## Nb3Si2 in P4/mbm
DFT-PBEsol results
ρ(300 K): 45.8 μΩ-cm

## Au3Li in P4/mmm
DFT (r2SCAN) results
ρ(300 K): 4.7 μΩ-cm

## white tin (tin), under uniaxial strain of +1.5% in the [110] direction
DFT-PBEsol results
ρ(300 K): 10.0 μΩ-cm
expt.: unstrained Sn (body-centered tetragonal, I41/amd): resistivity 11 μΩ cm (293 K)

## NiAgV6 in Pm-3
DFT-PBEsol results
remark: doubtful
ρ(300 K): 176.0 μΩ-cm

## ZrHfAsP in P63mc
DFT-PBEsol results
ρ(300 K): 22.4 μΩ-cm

## Al2CuAg in I-4m2
DFT-PBEsol results
ρ(300 K): 8.8 μΩ-cm

## Ti2ZrHfSi4 in Pm
DFT-PBEsol results
ρ(300 K): 21.5 μΩ-cm

## VRuGa in I4mm
DFT-PBEsol results
ρ(300 K): 22.8 μΩ-cm

## MgPt6Sn in P4/mmm, on the lattice of MgPt6Al
DFT (r2SCAN) results
ρ(300 K): 22.5 μΩ-cm

## Ti2BP in P63/mmc
DFT (r2SCAN) results
ρ(300 K): 17.4 μΩ-cm

## nickel(II) telluride in Cmcm
DFT (r2SCAN) results
ρ(300 K): 15.9 μΩ-cm

## CaAuSi in P4/nmm
DFT-PBEsol results
ρ(300 K): 47.1 μΩ-cm

## GaZn2Y3 in P4/mmm
DFT-PBEsol results
ρ(300 K): 55.8 μΩ-cm

## MoW4Nb3 in P4/mmm
DFT (r2SCAN) results
ρ(300 K): 4.6 μΩ-cm

## SrAu2Zn2 in I4/mmm
DFT-PBEsol results
ρ(300 K): 13.9 μΩ-cm

## Zn2Zr in P-62m
DFT (r2SCAN) results
remark: doubtful
ρ(300 K): 90.0 μΩ-cm

## V2TaCN2 in Cm, using the TaNb2CN2 cell parameters
DFT (r2SCAN) results
remark: doubtful
ρ(300 K): 117.3 μΩ-cm

## Ir2W in Cmcm, using the WNi2 cell parameters
DFT (r2SCAN) results
ρ(300 K): 9.7 μΩ-cm

## ZrMo2N3 in P-6m2, on the lattice of ZrNb2N3
DFT-PBEsol results
remark: doubtful
ρ(300 K): 92.5 μΩ-cm

## RuO2 in P42/mnm, +3.6% shear strain between [110] and [001]
DFT-PBEsol results
ρ(300 K): 39.6 μΩ-cm
expt.: unstrained RuO2 (P42/mnm): resistivity 36.1 μΩ cm (single crystal, 300 K)

## Au in R-3m
DFT (r2SCAN) results
ρ(300 K): 3.4 μΩ-cm
expt.: Au (fcc, Fm-3m): resistivity 2.35 μΩ cm (293 K)

## ScRhPdCu in Pmmm
DFT-PBEsol results
ρ(300 K): 14.3 μΩ-cm

## ZrTiGe in P4/nmm, using the TiVGe cell parameters
DFT-PBEsol results
ρ(300 K): 25.0 μΩ-cm

## MoNiAl2 in Fm-3m, +3% biaxial strain in the (001) plane, other dimensions held
DFT-PBEsol results
ρ(300 K): 48.9 μΩ-cm